DFT results

## NbInBi in Cc
DFT-LDA results
calculated band gap: 0.0 eV

## In4SeS3 in P3m1
GW (G0W0@PBE) results
calculated band gap: 1.4 eV

## Cu3Ni in Cmmm, at 3 GPa
vdW-DF-cx results
calculated band gap: 0.0 eV
experiment: Cu0.75Ni0.25 (alloy, Fm-3m) at ambient pressure: band gap = 0 eV (metallic, no gap)

## beta-cesium chloride
HSE06@PBE results
calculated band gap: 6.3 eV
experiment: CsCl (Pm-3m): band gap = 8.3 eV

## HfZr4O10 in R-3m
DFT (PBE) results
calculated band gap: 3.5 eV

## CaCdF4 in P4/mmm, +0.8% biaxial strain in the (100) plane
DFT (PBE) results
calculated band gap: 4.0 eV

## HfTiO4 (hafnium titanate) in C2, +1% biaxial strain in the (001) plane
DFT (PBEsol) results
calculated band gap: 2.6 eV
experiment: HfTiO4 (orthorhombic, Pbcn): optical gap = 3.42 eV (film, annealed, indirect allowed transition, XPS Hf:Ti 0.38:0.62, optical absorption)

## PtMoSe4 in P-6m2
rev-vdW-DF2 results
calculated band gap: 0.0 eV

## AlYN2 in P4/mmm, on the lattice of YScN2
HSE06 hybrid DFT results
calculated band gap: 1.0 eV

## β-sodium disulfide, started as P63/mmc
HSE06@PBE results
calculated band gap: 2.3 eV

## InSc2YN4 in Pmm2, -2% biaxial strain in the (001) plane
WC results
calculated band gap: 0.5 eV

## SnO2 (stannic oxide) in P6222
PBE0@PBE results
calculated band gap: 4.2 eV
experiment: SnO2 (phase not stated): band gap = 3.6 eV (macroscopic bulk)

## Al3Ti5N8 in C2/m
r2SCAN meta-GGA results
calculated band gap: 0.0 eV

## GeSi3 in Cm
HSE06@PBE results
calculated band gap: 1.1 eV

## ZnMgO2 in R-3m
vdW-DF-cx results
calculated band gap: 2.6 eV
experiment: Mg0.5Zn0.5O (alloy): band gap = 4.5 eV (film, metastable solid solution)

## dyscrasite (Ag3Sb) in Pmm2, +3% shear strain between [001] and [010]
DFT (PBE) results
calculated band gap: 0.0 eV
experiment: unstrained Ag3Sb (phase not stated): band gap = 0 eV (metallic, no gap)

## 3R-WS2 in R3m, -0.75% biaxial strain in the (0001) plane
PBEsol+D3(BJ) results
calculated band gap: 0.7 eV
experiment: unstrained WS2 (3R, R3m): optical gap = 2.07 eV

## NiRhRu in P3m1, on the lattice of RuCoNi
DFT (PBE) results
calculated band gap: 0.0 eV

## Cd2SeTe in P3m1
HSE06@PBE results
calculated band gap: 0.9 eV

## Zr2SrBaO6 in Fm-3m
HSE03 results
calculated band gap: 4.5 eV

## Ga2PAs in Cmm2, -3% uniaxial strain along [100]
HSE06@PBE results
calculated band gap: 1.7 eV
experiment: unstrained Ga2PAs (alloy, F-43m): band gap = 2.0 eV (300 K)

## Mo5HfCN5 in P3m1, -2.25% biaxial strain in the (0001) plane, other dimensions held
DFT (PBEsol) results
calculated band gap: 0.0 eV

## zinc-blende gallium bismuthide in F-43m
PBEsol+D3(BJ) results
calculated band gap: 0.0 eV

## SnSi2O6 in C2
GW (G0W0@PBEsol) results
calculated band gap: 6.0 eV